Formula & Symmetry & Case & Method & Remark & Volume [Å³ per atom] & experiment \\
\hline
MgSe₂ & No. 12 & - & DFT (PBEsol) & - & 24 & - \\
AlMgCu₆ & No. 187 & - & r2SCAN+D4 & - & 12 & - \\
Ni₂SrBaO₆ & No. 225 & - & PET-OMat-S (machine-learned potential) & - & 13 & - \\
SnRh₂Y & No. 139 & - & PET-MAD-S 1.6 (machine-learned potential) & doubtful: it relaxed to a cell whose proportions differ from the given one's by over 8% & 18 & - \\
TiHf₃Se₈ & No. 1 & - & DFT (PBEsol) & - & 22 & - \\
InSb3STe5 & Pm & - & MACE-MPA-0+D3(BJ) (machine-learned potential) & - & 30 & - \\
zinc-blende ZnSe & - & - & PET-MAD-S 1.6 (machine-learned potential) & - & 23 & volume 22.55 Å³/atom (diffraction) \\
SnAgZr & No. 216 & - & HSE06 hybrid DFT & - & 23 & - \\
BiMgLi & No. 166 & - & DFT (PBEsol) & - & 26 & - \\
Sn₂Sb₂STe₄ & No. 164 & - & rVV10 & - & 32 & - \\
LaHBrI & No. 160 & - & DFT-LDA & - & 26 & - \\
KGaGe & P63/mmc & - & rSCAN & - & 28 & - \\
HfZrSnSe6 & P312 & - & rVV10 & - & 26 & - \\
InAgCu₃ & No. 8 & under 10 GPa pressure & PET-OMAD-S (machine-learned potential) & doubtful: it relaxed to a cell whose proportions differ from the given one's by over 8% & 13 & - \\
zircon-type HfSiO₄ & - & (110) plane strained biaxially by -2% & DFT (PBEsol) & - & 11 & unstrained HfSiO4 (I41/amd): volume 10.73 Å³/atom (diffraction) \\
LaSc & No. 187 & - & DFT (PBEsol) & - & 28 & - \\